DFT (r2SCAN) gives Zr$_2$Ag (space group C2/m, monoclinic) a volume of 21 Å³/atom. As measured, Zr2Ag (I4/mmm) has a volume of 21.08 Å³/atom (diffraction).